Calculated properties

When Ba2GeO4 (I4/mmm) (+2% uniaxial strain along [001], other dimensions held) is calculated with HISS, the calculated smallest direct gap is 5.528 eV, the energy relative to the unstrained cell is 2.747 meV/atom and the uniaxial stress, positive in tension is 2.827 GPa. We ran PBEsol on AlGaO3 (P2_1/m, no. 11) and found that its calculated smallest direct gap is 3.428 eV. When AlGaO3 (alloy, R-3c) is measured, the band gap is 6.45 eV (film, XPS energy-loss onset). When ZrRb2ClI3Br2 (Cm, no. 8) (uniaxial [001] strain of +2%) is calculated with HSE06, the calculated smallest direct gap is 2.990 eV. When Al3InAsP3 (Amm2, no. 38) is calculated with MGGAC, the calculated smallest direct gap is 1.838 eV. We ran PBEsol+U on ZnBaOSe (P6_3mc, no. 186) (same cell size and shape as BaZnOS) and found that its calculated smallest direct gap is 2.363 eV. We ran rev-vdW-DF2 on AlAuHf (F-43m, no. 216) and found that its calculated smallest direct gap is 0.796 eV. We ran HISS on AlNaRbCsH6 (F-43m, no. 216) (under biaxial strain of +1% in the (001) plane, other dimensions fixed) and found that its calculated smallest direct gap is 4.076 eV. When ZnMg3O4 (P3m1, no. 156) (uniaxial [0001] strain of -1%) is calculated with WC, the calculated smallest direct gap is 2.102 eV. We ran HISS on Fe2CaBa3O9 (P-3m1, no. 164) and found that its calculated smallest direct gap is 2.745 eV and its largest spin moment on one atom is 2.864 μB. When InSc2N3 (P-3m1, no. 164) is calculated with HSE06, the calculated smallest direct gap is 3.311 eV. We ran HSE06 on SnPb2STe2 (P3m1, no. 156) and found that its calculated smallest direct gap is 0.821 eV. When Al3In2As5 (I-4m2, no. 119) (3 GPa) is calculated with r²SCANh, the calculated smallest direct gap is 2.132 eV.